DFT results

NiAs-type IrSn (P63/mmc); PET-OMAD-S (machine-learned potential); atomic volume 19.2 Å3/atom; vs expt.: volume = 19.05 Å³/atom (diffraction)
CsScS2 (P63/mmc); HSE06 hybrid DFT; enthalpy of formation -1.90 eV atom⁻¹
Nb2Ru (P-3m1), (10-10) slab, 11.7 Å thick film; r2SCAN+SOC (remark: doubtful: it includes the strain energy of another functional's geometry); E_surf 2.74 J/m^2
YInO3 (yttrium indate) (P63cm); DFT-LDA; calculated widest gap in the density of states around E_F 2.094 eV; calculated gap between the highest occupied and lowest unoccupied levels 2.094 eV; vs expt.: band gap = 3.8 eV (powder, diffuse reflectance edge)